DFT results

InTe [Immm] | r2SCAN50 | mean atomic volume 29.3 Å^3/atom [experiment: InTe (Fm-3m): volume = 29.22 Å³/atom (diffraction)]